Simulation summary

DFT-HSE06 predicts that triclinic Al2Fe3Si3 (P-1, No. 2) has a computed bandgap energy of 1.00 eV. Measurements on Al2Fe3Si3 (P-1) find a band gap of 0.18 eV (polycrystal, Arrhenius plot of resistivity). DFT-HSE06 predicts that trigonal BaO7W2 (P-3, No. 147) has a computed bandgap energy of 3.76 eV. HSE06+D3 predicts that rhombohedral AlO3Sc (R-3, No. 148) has a computed bandgap energy of 6.46 eV. DFT-HSE06 predicts that monoclinic InSe5Y3 (P2_1/m, No. 11) has a computed bandgap energy of 1.42 eV. DFT-HSE06 predicts that LiRh4In5 (Cmmm) has a computed bandgap energy of 0.00 eV. DFT-HSE06 predicts that LiCdInI3Br (Pnma) has a computed bandgap energy of 2.59 eV. DFT-HSE06 gives tetragonal P2SnZn (P-42c, No. 112) a computed bandgap energy of 1.30 eV. Experiment gives P2SnZn (I-42d) a band gap of 1.66 eV. DFT-HSE06 predicts that monoclinic BiCsO2 (C2/c, No. 15) has a computed bandgap energy of 3.39 eV.